compound & space group & system & theory & volume [Å³ per atom] & measured \\
\hline
MnS & P63/mmc & at 2 GPa & PBEsol & 12.3 & MnS (F-43m) at ambient pressure: volume 21.95 Å³/atom (diffraction) \\
CSi4 & C2 & - & PBE & 15.7 & - \\